When Ge$_{4}$OS$_{3}$ [Pm] (ε_[010] = -2.4%, uniaxial) is calculated with rev-vdW-DF2, the energy relative to the unstrained structure is 2.674 meV/atom and the uniaxial tensile stress (negative in compression) is -1.836 GPa.
When Al3V3N8 [P-6] is calculated with PET-OMat-S (machine-learned potential), the lowest optical phonon frequency at Γ (imaginary shown as negative) is 80.07 cm⁻¹.
When Sn$_{3}$GeSe$_{8}$ [P2/m] is calculated with LDA (VWN), the calculated E$_{gap}$ is 0.00 eV.
We ran DFT-PBE on Ta$_{3}$Ge$_{5}$ [Pmmm] and found that its lattice parameter a is 3.652 angstrom, its b-axis length is 3.677 angstrom, its lattice parameter c is 10.18 angstrom, its crystallographic density D$_{x}$ is 11.00 g cm⁻³ and its average nearest-neighbour interatomic distance is 2.642 angstrom.
We ran DFT (r2SCAN) on Pt4GeV [P-6m2] (+2.4% biaxial strain in the (0001) plane) and found that its out-of-plane strain normal to (0001) is -1.964 %.
When AgInPBr [P2/m] (external pressure of 6 GPa) is calculated with DFT-PBEsol, the lattice parameter a is 6.691 angstrom, the b-axis length is 3.786 angstrom, the lattice parameter c is 9.494 angstrom, the crystallographic density D$_{x}$ is 6.915 g cm⁻³, the average nearest-neighbour interatomic distance is 2.605 angstrom and the shortest Br–X distance (X in the first shell) is 2.708 angstrom.
When LiPdGa$_{2}$ [P4/mmm] (P4/mmm site ordering, fraction of unlike pairs = 33%) is calculated with DFT-PBEsol, the average volume per atom is 14.3 Å³/atom. Experiment gives LiPdGa2 (Fm-3m) a volume of 13.87 Å³/atom (diffraction).
We ran PET-OMAD-S (machine-learned potential) on VW$_{4}$Si$_{10}$ [I4/mmm] (+1% (100) biaxial strain) and found that its energy relative to the unstrained structure is 3.733 meV/atom and its mean in-plane stress (negative in compression) is 4.430 GPa.
We ran DFT-PBEsol on CdZn$_{3}$O$_{4}$ [R3m] (+1.5% (0001) biaxial strain) (remark: doubtful: the gap is so narrow that the bands may be crossed or inverted) and found that its calculated E$_{gap}$ is 0.08 eV. When CdZn3O4 (alloy, P63mc) is measured, the band gap is 2.46 eV (film, near-band-edge luminescence).
We ran DFT-PBEsol on tantalum pentoxide [Pbam] (-2% (001) biaxial strain) and found that its energy relative to the unstrained structure is 3.939 meV/atom and its mean in-plane stress (negative in compression) is -1.539 GPa.
We ran DFT-PBE on CoNi$_{3}$Si$_{8}$ [Pm$\bar{3}$m] (-0.5% (001) biaxial strain) and found that its energy relative to the unstrained structure is 0.497 meV/atom and its mean in-plane stress (negative in compression) is -1.073 GPa.
We ran DFT-PBEsol on TaNbN$_{2}$ [P$\bar{6}$] (-1.5% (0001) biaxial strain) and found that its average volume per atom is 11.0 Å³/atom.
We ran rSCAN on CuSiSb$_{2}$ [P4/mmm] (external pressure of 4 GPa) (remark: doubtful) and found that its average v$_{F}$ is 10.63 10⁵ m/s.
We ran DFT-PBEsol on a 2D slab of titanium disulfide (remark: without LO-TO splitting) and found that its highest optical phonon frequency at Γ is 387 cm⁻¹.
We ran DFT-PBE on L12 MnZn$_{3}$ (remark: not the ground state) and found that its average volume per atom is 13.8 Å³/atom. Experimentally, MnZn3 (Pm-3m) has a volume of 14.38 Å³/atom (diffraction).
When Mg2PCl [P3m1] is calculated with DFT-PBE, the calculated E$_{gap}$ is 1.78 eV.